DFT results

With r2SCAN, we obtain for Ca4Zr4Ge7O28C (P1) a magnetic moment per atom of 0.00 μB/atom. With HSE06, we obtain for bixbyite In2O3 a computed smallest direct gap of 2.64 eV and a computed E_g (with SOC) of 2.63 eV. Experiment gives it a band gap of 2.8 eV (cubic) and an optical gap of 3.71 eV (bixbyite). Calculations on a dilute solid solution of ruthenium in Nb3B2 (P4/mbm) with r2SCAN yield a ΔH_sol(Ru) of -0.07 eV, a Ru dissolution enthalpy under solute-saturated conditions of 0.44 eV and a Ru-induced volume change per dopant atom of -4.7 Å³. With r2SCAN, we obtain for LiH (Fm-3m) a volume of 8.0 A^3/atom. Experiment gives it a volume of 8.16 Å³/atom (diffraction). Calculations on Bi2Pb4Se7 (R-3m) with r2SCAN yield a magnetic moment per atom of 0.00 μB/atom. Calculations on WSi15N32 (R-3) with HSE06 yield a computed band gap of 1.71 eV. Calculations on La3LuCu28O48 (Fm-3) with r2SCAN+U yield a compression modulus of 201 GPa. With HSE06, we obtain for ScGeO3 (P-31m) a volume of 14.0 A^3/atom. With a hydrogen-like model (on r2SCAN+rVV10's band mass), we obtain for Li in an interstitial position in WSeS (P-3m1) (remark: a hydrogen-like estimate) a donor ionisation energy E_C − E_D calculated with HSE06 of 0.07 eV and a distance of the deepest charge transition level from the closer band edge, calculated with HSE06 of 0.07 eV. With r2SCAN+rVV10, we obtain for the (103) surface of HfZr2O (Pnna) a specific surface energy of 2.18 J/m2. With r2SCAN+rVV10, we obtain for MoSc3N4 (I-43m) a compression modulus of 242 GPa. With r2SCAN, we obtain for RuSiB (Pnma) (no spin) a computed band gap of 0.00 eV.